First-principles data

Compound  Symmetry  System  Method  Remark  Result  lab value
rock-salt ZrN  Fm-3m  -  PBEsol  -  density of electronic states g(E) within roughly 0.2 eV on either side of the Fermi level 0.325 states/eV per atom; Fermi velocity averaged over the Fermi surface 10.39 10⁵ m/s; VRH shear modulus G 162.4 GPa; VRH-averaged elastic modulus E 406.0 GPa; elastic stiffness constant C11 590.1 GPa; elastic stiffness constant C12 110.7 GPa  shear modulus 159 GPa (NaCl type), Young's modulus 510 GPa (fcc), C11 471 GPa (rock salt), C12 88 GPa (295 K, neutron scattering)
Y3Fe2B2N3  I4/mmm  spins alternating (101) planes  r²SCAN  -  density of electronic states g(E) within roughly 0.2 eV on either side of the Fermi level 0.391 states/eV per atom; largest atomic spin magnetic moment 1.603 Bohr magnetons; ΔE relative to the FM-initialized calculation 285.7 meV per Fe atom  -
Ca2Au3Ga  R-3m  -  HSE06  -  density of electronic states g(E) within roughly 0.2 eV on either side of the Fermi level 0.399 states/eV per atom  -
Ba2LiAg3Sn4  P-4m2  -  PBEsol+D3(BJ)  -  density of electronic states g(E) within roughly 0.2 eV on either side of the Fermi level 0.557 states/eV per atom  -
In2TaTi3C2  P3m1, #156  -  HISS+SOC  -  density of electronic states g(E) within roughly 0.2 eV on either side of the Fermi level 0.223 states/eV per atom  -
Al4Pt2Ti  R-3m, #166  (11-20) biaxial strain, ε = -0.75%  PBEsol  -  density of electronic states g(E) within roughly 0.2 eV on either side of the Fermi level 0.584 states/eV per atom; spin polarisation of the electronic states near the Fermi level 53.19 %; largest atomic spin magnetic moment 0.471 Bohr magnetons; energy relative to the unstrained structure 1.551 meV per atom; ⟨σ_∥⟩ (tension positive) -2.051 GPa  -
Ni2CeP2  I4/mmm, #139  (100) biaxial strain, ε = +1.6%  r2SCAN-L  doubtful: the average over energy may be far from the value at the Fermi level itself, and can even change the other way  density of electronic states g(E) within roughly 0.2 eV on either side of the Fermi level 1.238 states/eV per atom  -
LaRuPbSi  P21/m  -  HSE06  -  density of electronic states g(E) within roughly 0.2 eV on either side of the Fermi level 0.299 states/eV per atom; VRH shear modulus G 54.93 GPa; VRH-averaged elastic modulus E 139.4 GPa; polycrystalline Poisson's ratio ν (Hill average) 0.269; polycrystalline P-wave velocity 4.419 km s⁻¹; transverse sound velocity v_t of the polycrystalline aggregate 2.482 km s⁻¹  -
Mn4Pt3  R3, #146  at a pressure of 5 GPa  HSE12s  not the ground state  density of electronic states g(E) within roughly 0.2 eV on either side of the Fermi level 0.356 states/eV per atom; spin polarisation of the electronic states near the Fermi level -28.64 %; largest atomic spin magnetic moment 4.513 Bohr magnetons  -
Nb2Se3  P21/m, #11  sheared by +4.5% between the [001] and [010] axes  HSE06  -  density of electronic states g(E) within roughly 0.2 eV on either side of the Fermi level 0.278 states/eV per atom; energy relative to the unstrained structure 6.854 meV per atom; shear stress τ 2.367 GPa  -
CuPd2Co2  I4mm, #107  -  mBEEF  -  density of electronic states g(E) within roughly 0.2 eV on either side of the Fermi level 0.658 states/eV per atom; spin polarisation of the electronic states near the Fermi level -50.80 %; largest atomic spin magnetic moment 2.022 Bohr magnetons  -
Ti3S2Te4  P3m1, #156  -  vdW-DF-C09  -  density of electronic states g(E) within roughly 0.2 eV on either side of the Fermi level 0.451 states/eV per atom  -